Calculations on triclinic La3In3Se2S4 (P1) with PET-OMAD-S (machine-learned potential) yield an average volume per atom of 27.5 Å^3/atom.
With SevenNet-l3i5 (machine-learned potential), we obtain for hexagonal Ba2Cu2BiAs (P-6m2) an average volume per atom of 28.4 Å^3/atom.
Calculations on triclinic BiF4 (P1) with rev-vdW-DF2 (remark: doubtful: it relaxed to a cell whose proportions differ from the given one's by over 8%) yield an average volume per atom of 14.8 Å^3/atom.
Calculations on orthorhombic PtSn4 (Ccce) (-0.5% axial strain in the [100] direction) with DFT-HSE06 yield an average volume per atom of 23.6 Å^3/atom. Experiment gives unstrained PtSn4 (Ccce) a volume of 23.39 Å³/atom (diffraction).